Calculated properties

RbBrI6 (No. 166) by HSE06 hybrid DFT => m_e* 0.24 m₀
CaCo2O3 (No. 65) by r2SCAN meta-GGA => atomic volume 12 Å3/atom
SnMo2S3Se3 (No. 156) by SCAN => N(E) within ~0.2 eV of E_F 0.137 states/eV per atom
Ag2GeTe3 (No. 36), under biaxial strain of -1.5% in the (100) plane by SCAN0 => calculated smallest valence-to-conduction band gap at the same k-point 1.446 eV
Mn2OsSi (No. 216) by DFT (PBEsol) (remark: without LO-TO splitting) => maximum zone-center phonon frequency (no LO-TO splitting) 334 cm⁻¹
V4InAlC2 (No. 187) by DFT-LDA => atomic volume 12 Å3/atom
α-CF4 (C2/c), +1% biaxial strain in the (001) plane by HSE06+D3 => lattice constant a 8.604 Å, unit cell dimension b 4.346 Å, c 8.383 Å, ρ 2.151 g/cm3, average nearest-neighbor distance 1.326 Å, shortest C–neighbor distance in the first coordination shell 1.325 Å [experiment: CF4 (C2/c): a = 8.435, b = 4.32, c = 8.48 Å (diffraction, on the paper's own axes)]
Fe2S3 (No. 11) by DFT (PBEsol) => total magnetic moment per atom 0.0 Bohr magnetons per atom
Ca6In2O (No. 225) by HSE06 hybrid DFT => calculated band gap 0.0 eV
ZrCuSn (No. 62) by r2SCAN meta-GGA => N(E) within ~0.4 eV of E_F 0.420 states/eV per atom
NaGaS2 (No. 122), lattice parameters set to AgGaS2 values by HSE06 hybrid DFT => calculated band gap 4.3 eV
C14 Laves phase TiCr2 by DFT-LDA => N(E) within ~0.4 eV of E_F 0.812 states/eV per atom